First-principles data

With GGA-PBE, we obtain for In2ScAlAs4 in P3m1, no. 156 a conduction-band effective mass of 0.08 mₑ.
Calculations on Sb2Te3 in R-3m, no. 166 (biaxially strained by -1% in the (0001) plane) with PBE+D3(BJ) yield a total energy per atom referenced to zero strain of 1.447 meV atom⁻¹ and an average of the two in-plane principal stresses (tension taken as positive) of -0.740 GPa.
With rev-vdW-DF2, we obtain for Co2SSe in P4mm, no. 99 a cell volume per atom of 16.4 Å³ per atom.
Calculations on Ba2ScTaO6 in P4/mmm, no. 123 (ordered, space group P4/mmm, 67% unlike pairs) with GGA-PBE (remark: doubtful: it includes the strain energy of another functional's geometry) yield a ΔE vs. Pmm2 order of -37.41 meV atom⁻¹.
Calculations on SbGa2P2As in Imm2, no. 44 ((100)-plane biaxial strain: -3%, cell clamped out of plane) with GGA-PBE yield a nearest-neighbor distance averaged over all atoms of 2.413 Å, a shortest P nearest-neighbour distance of 2.317 Å and a maximum first-shell bond length around phosphorus of 2.360 Å.
Calculations on YGe3 in Cmcm with GGA-PBEsol yield a density of electronic states g(E) within roughly 0.2 eV on either side of the Fermi level of 0.321 states/eV per atom.
With PBE+U, we obtain for PbFe3Mn4O12 in R-3, no. 148 a magnetic moment per atom of 0.00 μ_B/atom.
With PBE0, we obtain for HfZrTi2O8 in Cm, no. 8 a computed min. direct gap of 5.322 eV.
Calculations on AgZr2 in I4/mmm, no. 139 with GGA-PBE (remark: without LO-TO splitting) yield a top zone-centre optical mode of 197 1/cm.
With PET-OMAD-S (machine-learned potential), we obtain for BeCdNCl in P3m1 (at 5 GPa) a cell volume per atom of 15.7 Å³ per atom.
Calculations on cubic Laves phase HfMo2 with GGA-PBEsol yield a density of electronic states g(E) within roughly 0.2 eV on either side of the Fermi level of 0.523 states/eV per atom.
Calculations on Ta5NbN6 in P-6, no. 174 with BLYP yield a density of electronic states g(E) within roughly 0.4 eV on either side of the Fermi level of 0.136 states/eV per atom.
With GGA-PBE, we obtain for a sheet of SnPtSe4 a unit cell dimension a of 6.566 Å, a b-axis length of 7.601 Å, a nearest-neighbor distance averaged over all atoms of 2.560 Å and a thickness excluding van der Waals radii of 3.019 Å.
With HSE06@PBE, we obtain for Hf3Sn3N8 in P-6, no. 174 (external pressure of 10 GPa) a computed electronic band gap of 2.03 eV.
Calculations on rutile SnO2 ((001)-plane biaxial strain: +3%, cell clamped out of plane) with PET-MAD-S 1.6 (machine-learned potential) yield a lowest optical phonon frequency at Γ (imaginary shown as negative) of 127.1 1/cm.
Calculations on CoGe2 in Cmce, no. 64 (external pressure of 8 GPa) with TPSS yield a density of electronic states g(E) within roughly 0.4 eV on either side of the Fermi level of 0.367 states/eV per atom.
With HSE03, we obtain for a sheet of HfSnTe4 (remark: doubtful: this k-mesh is coarse for a metal) a work function Φ of 5.47 eV.
Calculations on MgZnHgTe3 in Imm2, no. 44 with AM05 yield a conduction-band effective mass of 0.07 mₑ.
With LDA, we obtain for GaTaO4 in P1 a formation energy from the elements of -2.64 eV atom⁻¹.
Calculations on Ni in Im-3m, no. 229 with r²SCAN yield a density of electronic states g(E) within roughly 0.2 eV on either side of the Fermi level of 1.106 states/eV per atom, an avg. Fermi velocity vF of 3.896 10⁵ m/s, an electron spin polarization in an energy window around EF of -72.13 % and a maximum local spin moment of 0.626 μ_B. Experiment gives Ni (Fm-3m) an ordered moment of 0.6 μB (for Ni, reduced to saturation at 0 K).
Calculations on Hf2NbO6 in P-3m1, no. 164 (biaxially strained by +1.5% in the (0001) plane) with r²SCAN yield a unit cell dimension a of 3.590 Å, a lattice constant c of 8.573 Å, a mass density of 9.475 g/cm3, a nearest-neighbor distance averaged over all atoms of 2.159 Å, a shortest O nearest-neighbour distance of 2.147 Å and a maximum first-shell bond length around oxygen of 2.542 Å.
With PET-OMat-S (machine-learned potential), we obtain for ZnCdO2 in P4/mmm (at 6 GPa) a cell volume per atom of 11.7 Å³ per atom.
Calculations on alpha-ThSi2-type CaSi2 with PET-MAD-S 1.6 (machine-learned potential) yield a cell volume per atom of 20.5 Å³ per atom. Measurements on CaSi2 (P-3m1) find a volume of 22.25 Å³/atom (diffraction).
With GGA-PBEsol, we obtain for InGaPAs in P3m1, no. 156 a formation energy from the elements of -0.26 eV atom⁻¹.
With MACE-MPA-0 (machine-learned potential), we obtain for ZnSiN2 in P3m1, no. 156 a stiffness matrix element C44 of 63.25 GPa.
With r²SCAN, we obtain for NbW2CN2 in P3m1, no. 156 (external pressure of 2 GPa) a computed electronic band gap of 0.00 eV.
Calculations on Pt3PdGeSi3 in Pm, no. 6 (biaxially strained by +0.8% in the (001) plane) with GGA-PBE yield a unit cell dimension a of 5.726 Å, a b-axis length of 3.668 Å, a lattice constant c of 6.020 Å, a mass density of 11.15 g/cm3, a nearest-neighbor distance averaged over all atoms of 2.457 Å and a shortest Si nearest-neighbour distance of 2.427 Å.
Calculations on BiGe2SbTe5 in P3m1 with SCAN yield a computed min. direct gap of 0.326 eV.
With GGA-PBE, we obtain for Cu (remark: doubtful) a polycrystalline P-wave velocity of 4.895 km/s, a vt (polycrystal) of 2.425 km/s and a Debye temperature ΘD from the average sound velocity of 354.9 K. As measured, it has a longitudinal speed of sound of 4.76 km/s (polycrystal, 295 K), a transverse speed of sound of 2260 m/s (mean value) and a Debye temperature of 340 K (approximate value).
Calculations on ZrSiC2 in P63mc, no. 186 ((0001)-plane biaxial strain: +1.5%, cell clamped out of plane) with PET-OMAD-S (machine-learned potential) yield a total energy per atom referenced to zero strain of 6.523 meV atom⁻¹ and an average of the two in-plane principal stresses (tension taken as positive) of 5.120 GPa.
Calculations on Ta2O5 in Pmmn, no. 59 with GGA-PBE yield a computed min. direct gap of 2.935 eV. Measurements on Ta2O5 (Amm2) find a band gap of 4.0 eV (powder, diffuse reflectance).
Calculations on NaLiNb2O6 in R3 (+2.4% biaxial strain in the (0001) plane) with HSE06@PBE yield a computed electronic band gap of 4.96 eV.